Calculated properties

Formula, Space group, System, Theory, Remark, Result, measured
Nb₄C₅, #87, -, r²SCAN, -, DOS within ~0.2 eV of E_F 0.378 states/eV per atom, -
Ti₂Ag₃, #139, external pressure of 5 GPa, HSE, -, calculated bandgap 0.00 eV, -
Ca₃Au₂Zn₂Sb₄, #164, +2.4% (0001) biaxial strain, HSE, -, calculated bandgap 0.00 eV, -
Fe13Ni, Amm2, +1.5% biaxial strain in the (100) plane, r²SCAN, doubtful: it relaxed to a cell whose proportions differ from the given one's by over 8%, magnetic moment 2.67 μB/atom, -
Hf₂Sn₃Te₁₀, #12, -, r2SCAN+D3(BJ), -, DOS within ~0.4 eV of E_F 0.398 states/eV per atom, -
Ni₃Te₄, #12, external pressure of 4.5 GPa, mBEEF, -, DOS within ~0.2 eV of E_F 0.535 states/eV per atom, -
Cu2CdGeSe2Te2, Fmm2, -1.6% uniaxial strain along [100], GGA-PBEsol, -, average volume per atom 25.1 Å³/atom, -
chalcopyrite cadmium silicon diarsenide, #122, -, sX-LDA, -, calculated bandgap 1.13 eV, band gap = 1.6 eV
NbCr₃Al₂C₂, #156, -, PET-OMat-S (machine-learned potential), -, bulk modulus K 157 GPa, -
NaSb₃O₄Br₂, #38, -, r²SCAN, -, average volume per atom 18.2 Å³/atom, -
FeCo3, P-6m2, -, r²SCAN, -, DOS within ~0.2 eV of E_F 0.835 states/eV per atom; average band velocity magnitude at E_F 3.087 10⁵ m/s; spin polarization near E_F -69.96 %; largest single-site spin moment (m_max) 2.787 Bohr magnetons, -
Ba3GaO, Pm-3m, -, WC, -, wavenumber of the lowest-lying optical phonon at the Brillouin zone centre (negative if imaginary) 20.29 cm⁻¹, -